MACE-MPA-0 (machine-learned potential) gives ordered Sn2.5Ge0.5C2 (space group Cm, #8) an elastic-constant Debye temperature TD of 288.4 K.

DFT (PBEsol) gives Rh5Al3 (space group Cmmm, #65) an elastic-constant Debye temperature TD of 428.4 K.

r2SCAN meta-GGA predicts that HfIrSi (space group Pnma, #62) has an elastic-constant Debye temperature TD of 393.1 K. Experiment gives HfIrSi (Pnma) a Debye temperature of 325 K (polycrystal, calorimetric, T³ term of the normal-state heat capacity below 5 K).

r2SCAN meta-GGA gives Hf5In3 (space group Cmmm) an elastic-constant Debye temperature TD of 254.4 K.

r2SCAN meta-GGA predicts that K2SnAs2 (space group Ibam, #72) has an elastic-constant Debye temperature TD of 160.1 K.

PET-OMAD-S (machine-learned potential) gives In3Ga2PAs4 (space group Cm, #8) an elastic-constant Debye temperature TD of 265.4 K.

r2SCAN meta-GGA predicts that Pb3STe2 (space group P-3m1, #164) has an elastic-constant Debye temperature TD of 193.0 K.

HSE06 hybrid DFT predicts that Ca3SeTe2 (space group P-3m1, #164) has an elastic-constant Debye temperature TD of 274.6 K.

DFT (PBEsol) gives KHfTe2 (space group R3m, #160) an elastic-constant Debye temperature TD of 191.8 K.

DFT (PBEsol) gives KGaBr6 (space group P1, #1) an elastic-constant Debye temperature TD of 69.69 K.

DFT (PBEsol) predicts that Mg2GeS4 (space group P-3m1, #164) has an elastic-constant Debye temperature TD of 366.5 K.

DFT (PBEsol) gives SnSi5C6 (space group P-4m2, #115) an elastic-constant Debye temperature TD of 915.7 K.

r2SCAN meta-GGA predicts that MgErCu2 (space group Fm-3m, #225) (remark: not the ground state) has an elastic-constant Debye temperature TD of 246.2 K.

HSE06 hybrid DFT predicts that Sc2YS (space group R-3m, #166) has an elastic-constant Debye temperature TD of 332.6 K.

HSE06 hybrid DFT predicts that CaMgV2O7 (space group C2, #5) has an elastic-constant Debye temperature TD of 406.2 K.

r2SCAN meta-GGA gives Ba5Bi2OSe (space group P4/mmm, #123) (same cell size and shape as Ba5Bi2OTe) an elastic-constant Debye temperature TD of 181.6 K.

DFT (PBEsol) predicts that tetragonal zircon BiVO4 (space group I41/amd) has an elastic-constant Debye temperature TD of 335.9 K.

DFT-LDA gives LaSi3 (space group Pm-3m) an elastic-constant Debye temperature TD of 421.8 K.

DFT (PBEsol) predicts that USb (space group Pm-3m, #221) has an elastic-constant Debye temperature TD of 182.8 K.

r2SCAN meta-GGA gives LiCd2AlSe4 (space group I-4, #82) an elastic-constant Debye temperature TD of 221.8 K.

DFT (PBEsol) gives ordered Ga0.2Al0.8N (space group Imm2, #44) (same cell size and shape as InAl4N5) an elastic-constant Debye temperature TD of 815.2 K.

DFT (PBEsol) gives InGa2Al3As6 (space group R3, #146) an elastic-constant Debye temperature TD of 326.8 K.

DFT (PBEsol) gives La4PTe2S (space group P2/m, #10) an elastic-constant Debye temperature TD of 263.2 K.

HSE06 hybrid DFT predicts that Mg3PbH2 (space group Cmcm, #63) has an elastic-constant Debye temperature TD of 301.4 K.